Computed values

diamond cubic Si by CHGNet 0.3.0 (machine-learned potential) => Vickers hardness (empirical estimate) 6.334 GPa, longitudinal speed of sound in a polycrystal 7.412 km/s, transverse speed of sound in a polycrystal 4.279 km/s, elastic Debye temperature 518.0 K [experiment: Knoop hardness 1150 kgf/mm² (cubic, 298 K), longitudinal speed of sound 9 km/s (anisotropic), transverse speed of sound 5.35 km/s (298 K, isotropic average from elastic moduli), Debye temperature 645 K (compiled low-temperature limit)]
diamond-cubic Ge by rev-vdW-DF2 => Vickers hardness (empirical estimate) 6.222 GPa, longitudinal speed of sound in a polycrystal 4.728 km/s, transverse speed of sound in a polycrystal 2.873 km/s, elastic Debye temperature 326.9 K [experiment: Knoop hardness 7.65 GPa, longitudinal speed of sound 5.18 km/s (293 K), transverse speed of sound 3.2 km/s (cubic), Debye temperature 373 K (compiled low-temperature limit)]
β-SiC by MACE-MPA-0 (machine-learned potential) => Vickers hardness (empirical estimate) 24.01 GPa, longitudinal speed of sound in a polycrystal 11.66 km/s, transverse speed of sound in a polycrystal 7.099 km/s, elastic Debye temperature 1064 K [experiment: Vickers hardness 2500 kgf/mm², or 24.52 GPa (β, pressureless-sintered dense commercial ceramic), longitudinal speed of sound 11.2 km/s (cubic), Debye temperature 1200 K (3C); SiC (phase not stated): transverse speed of sound 7.43 km/s (ultrasonic)]
zinc-blende InSb (space group F-43m) by optB88-vdW => Vickers hardness (empirical estimate) 2.785 GPa, longitudinal speed of sound in a polycrystal 3.389 km/s, transverse speed of sound in a polycrystal 1.844 km/s, elastic Debye temperature 185.1 K [experiment: Vickers hardness 220 kgf/mm² (sphalerite, square pyramid, H50), longitudinal speed of sound 3.59 km/s (293 K), transverse speed of sound 1.91 km/s (293 K), Debye temperature 202 K]
ordered Sn0.625Ge0.375 (space group P-43m) by LDA => Vickers hardness (empirical estimate) 5.043 GPa, longitudinal speed of sound in a polycrystal 4.064 km/s, transverse speed of sound in a polycrystal 2.385 km/s, elastic Debye temperature 257.1 K
α-Sn (space group Fd-3m) by SevenNet-0 (machine-learned potential) => Vickers hardness (empirical estimate) 1.795 GPa, longitudinal speed of sound in a polycrystal 3.125 km/s, transverse speed of sound in a polycrystal 1.487 km/s, elastic Debye temperature 149.9 K [experiment: Debye temperature 210 K (gray, calorimetric, low-temperature limit); Sn (I41/amd): longitudinal speed of sound 3320 m/s, or 3.32 km/s (298 K, rolled), transverse speed of sound 1.67 km/s (298 K); Sn (bct, I41/amd): Vickers hardness 5 kgf/mm² (annealed)]
ordered GaSb0.25P0.75 (space group P-43m) by GFN1-xTB (tight binding) => Vickers hardness (empirical estimate) 4.951 GPa, longitudinal speed of sound in a polycrystal 5.080 km/s, transverse speed of sound in a polycrystal 2.767 km/s, elastic Debye temperature 318.9 K
SnGe (space group F-43m) by GFN1-xTB (tight binding) => Vickers hardness (empirical estimate) 3.378 GPa, longitudinal speed of sound in a polycrystal 4.107 km/s, transverse speed of sound in a polycrystal 1.996 km/s, elastic Debye temperature 219.1 K
zinc-blende GaSb by GGA-PBEsol => Vickers hardness (empirical estimate) 4.699 GPa, longitudinal speed of sound in a polycrystal 4.090 km/s, transverse speed of sound in a polycrystal 2.364 km/s, elastic Debye temperature 255.6 K [experiment: Knoop hardness 448 kgf/mm² (zincblende, 300 K), longitudinal speed of sound 4.26 km/s (298 K), transverse speed of sound 2.52 km/s, Debye temperature 266 K]
ordered Sn0.125Si0.875 (space group P-43m) by GGA-PBEsol => Vickers hardness (empirical estimate) 7.889 GPa, longitudinal speed of sound in a polycrystal 7.116 km/s, transverse speed of sound in a polycrystal 4.152 km/s, elastic Debye temperature 492.4 K
Al4PN3 (space group P-43m) by LDA => Vickers hardness (empirical estimate) 12.97 GPa, longitudinal speed of sound in a polycrystal 9.536 km/s, transverse speed of sound in a polycrystal 5.309 km/s, elastic Debye temperature 762.0 K
zinc-blende InP (space group F-43m) by PET-OMat-S+D3(BJ) (machine-learned potential) => Vickers hardness (empirical estimate) 4.536 GPa, longitudinal speed of sound in a polycrystal 4.685 km/s, transverse speed of sound in a polycrystal 2.519 km/s, elastic Debye temperature 284.2 K [experiment: microindentation hardness 4.3 GPa (300 K), longitudinal speed of sound 4.99 km/s, transverse speed of sound 3.1 km/s (zincblende, 300 K), Debye temperature 420 K (cubic, 300 K)]
ordered AlSb0.25As0.75 (space group P-43m) by PET-MAD-S 1.6+D3(BJ) (machine-learned potential) => Vickers hardness (empirical estimate) 5.567 GPa, longitudinal speed of sound in a polycrystal 5.369 km/s, transverse speed of sound in a polycrystal 3.071 km/s, elastic Debye temperature 351.6 K
In4PN3 (space group P-43m) by MACE-MPA-0 (machine-learned potential) => Vickers hardness (empirical estimate) 5.632 GPa, longitudinal speed of sound in a polycrystal 5.067 km/s, transverse speed of sound in a polycrystal 2.466 km/s, elastic Debye temperature 314.7 K
zinc-blende BP by GFN1-xTB (tight binding) => Vickers hardness (empirical estimate) 20.38 GPa, longitudinal speed of sound in a polycrystal 10.88 km/s, transverse speed of sound in a polycrystal 6.824 km/s, elastic Debye temperature 977.9 K [experiment: microindentation hardness 37 GPa (sphalerite, low-temperature form), Debye temperature 985 K]
cubic BAs by MACE-MPA-0 (machine-learned potential) => Vickers hardness (empirical estimate) 11.92 GPa, longitudinal speed of sound in a polycrystal 7.366 km/s, transverse speed of sound in a polycrystal 3.923 km/s, elastic Debye temperature 543.0 K [experiment: microindentation hardness 19 GPa, Debye temperature 800 K (zincblende)]
InB3Sb4 (space group P-43m) by vdW-DF-cx (remark: doubtful) => Vickers hardness (empirical estimate) 6.201 GPa, longitudinal speed of sound in a polycrystal 4.740 km/s, transverse speed of sound in a polycrystal 2.637 km/s, elastic Debye temperature 310.7 K
zinc-blende AlP (space group F-43m) by GFN1-xTB (tight binding) => Vickers hardness (empirical estimate) 5.719 GPa, longitudinal speed of sound in a polycrystal 7.317 km/s, transverse speed of sound in a polycrystal 4.114 km/s, elastic Debye temperature 490.1 K [experiment: Vickers hardness 9.4 GPa (zincblende), Debye temperature 687 K (300 K)]
ordered Sn0.875Si0.125 (space group P-43m) by GGA-PBEsol (remark: doubtful) => Vickers hardness (empirical estimate) 2.748 GPa, longitudinal speed of sound in a polycrystal 3.583 km/s, transverse speed of sound in a polycrystal 1.834 km/s, elastic Debye temperature 190.8 K
AlAs (space group Pa-3) by PET-OMat-S (machine-learned potential) => Vickers hardness (empirical estimate) 5.577 GPa, longitudinal speed of sound in a polycrystal 5.383 km/s, transverse speed of sound in a polycrystal 3.073 km/s, elastic Debye temperature 364.9 K [experiment: AlAs (F-43m): Knoop hardness 5 GPa, longitudinal speed of sound 5.7 km/s (approximate, derived from GaAs/AlAs superlattice line frequencies with elastic model, along growth axis, Raman folded acoustic phonons), Debye temperature 416 K (single crystal)]
ordered GaSb0.25As0.75 (space group P-43m) by PBEsol+D3(BJ) => Vickers hardness (empirical estimate) 6.093 GPa, longitudinal speed of sound in a polycrystal 4.723 km/s, transverse speed of sound in a polycrystal 2.695 km/s, elastic Debye temperature 311.9 K
Ge5C3 (space group P-43m) by PW91 (remark: doubtful) => Vickers hardness (empirical estimate) 12.27 GPa, longitudinal speed of sound in a polycrystal 6.211 km/s, transverse speed of sound in a polycrystal 3.849 km/s, elastic Debye temperature 511.1 K
ordered Si0.125Ge0.875 (space group P-43m) by GGA-PBEsol => Vickers hardness (empirical estimate) 7.537 GPa, longitudinal speed of sound in a polycrystal 5.309 km/s, transverse speed of sound in a polycrystal 3.188 km/s, elastic Debye temperature 370.9 K
InB3P4 (space group P-43m) by GGA-PBE (remark: doubtful) => Vickers hardness (empirical estimate) 11.39 GPa, longitudinal speed of sound in a polycrystal 7.611 km/s, transverse speed of sound in a polycrystal 4.481 km/s, elastic Debye temperature 599.7 K
cubic InN by PBEsol+D3(BJ) => Vickers hardness (empirical estimate) 7.770 GPa, longitudinal speed of sound in a polycrystal 5.486 km/s, transverse speed of sound in a polycrystal 2.693 km/s, elastic Debye temperature 364.5 K [experiment: InN (P63mc): Vickers hardness 11.2 GPa; InN (wurtzite, P63mc): Debye temperature 660 K (calorimetric, calorimetry)]
ordered Sn0.125Ge0.875 (space group P-43m) by PET-OMAD-S (machine-learned potential) => Vickers hardness (empirical estimate) 5.094 GPa, longitudinal speed of sound in a polycrystal 4.400 km/s, transverse speed of sound in a polycrystal 2.505 km/s, elastic Debye temperature 286.6 K
willemite-II Si3N4 (space group I-43d) by MACE-MPA-0 (machine-learned potential) => Vickers hardness (empirical estimate) 23.07 GPa, longitudinal speed of sound in a polycrystal 11.65 km/s, transverse speed of sound in a polycrystal 6.690 km/s, elastic Debye temperature 1036 K [experiment: Si3N4 (phase not stated): microindentation hardness 17.2 GPa, longitudinal speed of sound 11 km/s (ceramic, 298 K, hot-pressed), transverse speed of sound 6.3 km/s, Debye temperature 1248 K]
ordered In0.75Ga0.25Sb (space group P-43m) by LDA (remark: doubtful) => Vickers hardness (empirical estimate) 2.729 GPa, longitudinal speed of sound in a polycrystal 3.535 km/s, transverse speed of sound in a polycrystal 1.763 km/s, elastic Debye temperature 185.2 K
In4AsN3 (space group P-43m) by GFN1-xTB (tight binding) => Vickers hardness (empirical estimate) 2.376 GPa, longitudinal speed of sound in a polycrystal 3.841 km/s, transverse speed of sound in a polycrystal 1.599 km/s, elastic Debye temperature 200.3 K
ordered In0.75Ga0.25As (space group P-43m) by GGA-PBE (remark: doubtful: the k-mesh, or the interpolation on it, may be too coarse) => Vickers hardness (empirical estimate) 3.149 GPa, longitudinal speed of sound in a polycrystal 3.868 km/s, transverse speed of sound in a polycrystal 1.989 km/s, elastic Debye temperature 218.1 K
InAs (space group Pa-3) by LDA (remark: doubtful: the k-mesh, or the interpolation on it, may be too coarse) => Vickers hardness (empirical estimate) 2.956 GPa, longitudinal speed of sound in a polycrystal 3.690 km/s, transverse speed of sound in a polycrystal 1.750 km/s, elastic Debye temperature 201.4 K [experiment: InAs (F-43m): microindentation hardness 380 kgf/mm², longitudinal speed of sound 4.28 km/s, transverse speed of sound 2.35 km/s, Debye temperature 249 K (bulk value)]